DFT results

LaTa2VO9 in P2_1, No. 4 (element: O) was studied in r2SCAN, where its energy to create one oxygen vacancy on a crystal facet equals 2.03 eV.
TbMnSi in P4/nmm was studied in r2SCAN, where its density equals 6.91 g/cm3, its decomposition energy (negative if stable) equals -14 meV atom⁻¹ and its density of states at the Fermi level equals 0.41 per eV per atom.
The (10-14) surface plane of NbVC2 in R-3m, No. 166 was studied in r2SCAN (remark: on (10−14), with the saddle 0.06 eV below the gas), where its dissociative adsorption barrier of gas-phase H2O (r2SCAN) equals 0.00 eV.
Within r²SCAN+U, CuZnVO4 in Imma, No. 74 (remark: the magnetic order is undecided) is found to have a highest magnetic moment on any atom of 0.80 μB, a magnetization of 0.00 T and a magnetic energy difference ΔE = E_other − E_FM (lowest-energy other order) of -15 meV per magnetic atom.
Rb2Mg7Te8 in P-4m2, No. 115 was studied in HSE06, where its calculated energy gap equals 2.6 eV.
The (112) surface plane of BaW4N5 in P4/mmm, No. 123 was studied in r²SCAN+rVV10, where its surface energy σ equals 1.8 J m⁻².
Within r2SCAN, CuAlSiSe4 in I-4, No. 82 is found to have a cell volume per atom of 23 Å³ per atom.
TlAl3(BO3)4 in C2/c was studied in r²SCAN+rVV10, averaged at 300 K, where its average hole effective mass equals 6.15 m_e.
Within HSE06+D3, Cs8Li5Cu3Te8 in Pm, No. 6 is found to have a formation energy of -1.0 eV atom⁻¹.
Within r2SCAN, the (011) surface plane of B31 nickel monosilicide is found to have a r2SCAN-calculated energy of nondissociative adsorption of H2S of -0.35 eV.
Within r²SCAN+rVV10, the (101) surface plane of Li3B4N4 in Immm, No. 71 is found to have a surface energy σ of 0.7 J m⁻².
The (100) surface plane of Ag4Nb5MoO15F5 in P1, No. 1 was studied in HSE06, as a correction to r²SCAN+rVV10, where its ionization energy I from DFT-HSE06 equals 9.32 eV.
CsBa6TiRu4O18 in P3m1, No. 156 was studied in r²SCAN+rVV10, where its highest magnetic moment on any atom equals 1.37 μB, its magnetization equals 0.00 T and its magnetic energy difference ΔE = E_other − E_FM (lowest-energy other order) equals -55.9 meV per magnetic atom.
Mg8WO4(SO4)7 in Cmm2 was studied in r²SCAN0, where its magnetic moment per atom equals 0.0 μB/atom.
Within r2SCAN, the (100) surface of BeGa2Si2O8 in I41/acd is found to have a surface energy σ of 1.4 J m⁻².
Within r2SCAN, the (100) surface plane of CsCl-type IrGa is found to have an E_vac − E_F of 4.4 eV.
Ba2Sr4Al3Sb3O18 in P-3m1, No. 164 was studied in HSE06, where its calculated direct gap E_g^dir equals 3.81 eV and its calculated band gap in the presence of spin-orbit coupling equals 3.81 eV.
K2Cu2Ni3AlO12 in C2/m, No. 12 was studied in r2SCAN, where its formation energy equals -1.3 eV atom⁻¹.
Within HSE06, palmierite-type Ba3Nb2O8 in R-3m is found to have a calculated direct gap E_g^dir of 6.22 eV.
In3GaN4 in Cm, No. 8 was studied in r²SCAN+rVV10, where its cell volume per atom equals 14 Å³ per atom.
Within HSE06 with spin-orbit coupling where it matters, at 300 K, CuAlSiTe4 in Pc, No. 7 (carriers: holes) is found to have a HSE06 density-of-states hole mass m_dh of 0.43 m_e.
Cu2ClF3 in Cmc21 was studied in HSE06+D3, where its formation energy equals -1.4 eV atom⁻¹.
The (210) surface plane of Ta6NiRh in Pm-3, No. 200 (spin-unpolarized) was studied in r2SCAN, where its E_vac − E_F equals 4.4 eV.
The (211) surface plane of MoCo2Zn in Fm-3m, No. 225 was studied in r2SCAN, where its E_vac − E_F equals 4.3 eV.
Within an optimally tuned hybrid with spin-orbit coupling, LiTeO3 in R3, No. 146 is found to have a calculated energy gap of 2.9 eV.
Within r²SCAN+rVV10, Sr3Th3F16 in P31m, No. 157 is found to have a formation energy of -4.3 eV atom⁻¹.
Zn2GeSiAs4 in I-4, No. 82 was studied in derived from HSE06, and from the study of doping limits (r²SCAN, against HSE06's band edges), where its doping-limit window width equals 1.42 eV.
MgSc2Se4 in P6122 (ion: Mg, by: vacancy, directions: 1) was studied in a search for hops corrected in HSE06 (with a learned potential, which alone relaxed some or all structures), where its E_m(V_Mg) along the lowest-barrier path (HSE06) equals 0.38 eV.
Ba6In4P7I in P1, No. 1 was studied in a learned potential, on a structure that the potential relaxed and DFT didn't, where its volume of the MLFF-optimized structure without DFT optimization equals 30.52 Å³ per atom, its MLFF formation energy E_form of the MLFF-optimised structure without DFT re-optimisation equals -0.969 eV atom⁻¹ and its MLIP energy above competing phases (MLIP-relaxed structure, no DFT relaxation) equals 95 meV atom⁻¹.
Li5Pd3H5 in P4/mmm, No. 123 was studied in r2SCAN, where its surface energy weighted by Wulff facet area fractions equals 0.48 J m⁻², its percentage of total facet area from the dominant form in the equilibrium morphology equals 48 %, its flatness of the equilibrium crystal shape equals 1.81, its crystal elongation from the Wulff construction equals 1, its ECS sphericity equals 0.79 and its nanoparticle formation energy (size 5 nm) equals -0.395 eV atom⁻¹.
Within r2SCAN, Na2Tl5Ag3Mg2Hg2S14 in C2/m is found to have a magnetic moment per atom of 0.0 μB/atom.
Within HSE06, TeO3 in Pnma is found to have a calculated direct gap E_g^dir of 2.94 eV and a calculated band gap in the presence of spin-orbit coupling of 2.93 eV. As measured, TeO3 (R-3c) has a band gap of 3.1 eV (reanalysis of a published diffuse reflectance spectrum).